First-principles data

Within DFT-PBEsol, Ba3SrNb2O9 in P-3m1, No. 164 is found to have an average volume per atom of 15.5 Å^3/atom. In the lab, Ba3SrNb2O9 (P63/mmc) shows a volume of 16.33 Å³/atom (diffraction).